First-principles data

Within GGA-PBEsol, BiRu2AsO6 [R3] is found to have a ΔHf of -0.9 eV per atom.
Within GGA-PBEsol, ordered Ge0.125Si0.875 [Amm2] (at 6 GPa) is found to have a lowest zone-center optical phonon frequency (negative if imaginary) of 72.27 cm^-1.
Ag3PS4 [Pmn21] was studied in DFT-LDA, where its conduction-band effective mass equals 0.22 m_0.
GaTiSb [Fdd2] (+0.8% equibiaxial strain in (010)) was studied in MACE-MPA-0 (machine-learned potential), where its mean atomic volume equals 18 Å³/atom.
Within r²SCAN, In2Mn3Re3C2 [P4mm] (remark: not the ground state) is found to have a magnetic moment per atom of 1.0 μB/atom.
1T-SnSe2 [P-3m1] (+1% equibiaxial strain in (0001)) was studied in vdW-DF (remark: without LO-TO splitting), where its ω_max(Γ) equals 220 cm^-1.
ordered MgS0.75Te0.25 [P3m1] was studied in PET-MAD-S 1.6 (machine-learned potential) (remark: without LO-TO splitting), where its ω_max(Γ) equals 390 cm^-1.
Within GGA-PBEsol, ordered NbSSe0.5Te0.5 [P3m1] (P3m1 atomic arrangement with 8% mixed pairs) (remark: doubtful: it includes the strain energy of another functional's geometry) is found to have an E − E(P3m1 order, 23% unlike pairs) of -19.69 meV/atom.
HgCaMg2Te4 [R3m] was studied in GGA-PBE (remark: doubtful), where its density of states within about 0.2 eV of the Fermi energy equals 0.147 states/eV per atom.
Within optB88-vdW, C15 TiCo2 [Fd-3m] (+1.5% uniaxial strain along [001]) is found to have a theoretical VBM–CBM gap of 0.0 eV.
ordered KTa0.5Nb0.5O3 [Fm-3m] was studied in GGA-PBE, where its lowest zone-center optical phonon frequency (negative if imaginary) equals -158.2 cm^-1.
SbB3N4 [Pmm2] was studied in vdW-DF, where its theoretical VBM–CBM gap equals 0.0 eV.
Within GGA-PBEsol, Sb2RuFeO6 [C2/m] is found to have a mean atomic volume of 12 Å³/atom.
Within GGA-PBEsol, SnCdP2 [R3m] (uniaxial [0001] strain of +1.5%) is found to have a mean atomic volume of 26 Å³/atom.
InS [I4/mcm] was studied in GGA-PBEsol (remark: without LO-TO splitting), where its ω_max(Γ) equals 331 cm^-1. Experiment gives InS (Pnnm) a highest zone-centre phonon of 317.6 cm⁻¹ (single crystal, 300 K, Raman scattering).
ZnCd2WN4 [Pc] (+0.75% biaxial strain in the (001) plane) was studied in r²SCAN, where its theoretical VBM–CBM gap equals 1.8 eV.
A free-standing 2D crystal of ordered In0.75Ga0.25S was studied in HSE06@PBE, where its theoretical min. direct gap equals 2.569 eV.
Within PBE+D3(BJ), Hf2P3I3 [Pm] (-1% equibiaxial strain in (001)) is found to have a mean atomic volume of 29 Å³/atom.
Within LAK, MnLiO2 [Pmmn] (+1.5% equibiaxial strain in (010)) is found to have a magnetic moment per atom of 0.0 μB/atom.
Within GFN1-xTB (tight binding), ordered GaP0.25As0.75 [P-4m2] is found to have a mean atomic volume of 24 Å³/atom.
Within GGA-PBEsol, Fe2Co4PbSi [R-3m] (+1% biaxial strain in the (0001) plane) is found to have a theoretical VBM–CBM gap of 0.0 eV.
Within DFT-LDA, BiCu3PAs2 [P-6m2] is found to have a density of states within about 0.2 eV of the Fermi energy of 0.685 states/eV per atom.
Within GGA-PBE, In2GaAs2Sb [P-3m1] (-2.4% biaxial strain in the (0001) plane) (remark: doubtful) is found to have a density of states within about 0.2 eV of the Fermi energy of 0.454 states/eV per atom and a strain-induced change in total energy of 5.796 meV/atom.
Al3Ga4As7 [Cm] (Cm atomic arrangement with 48% mixed pairs) was studied in GGA-PBE, where its ΔHf equals -0.4 eV per atom.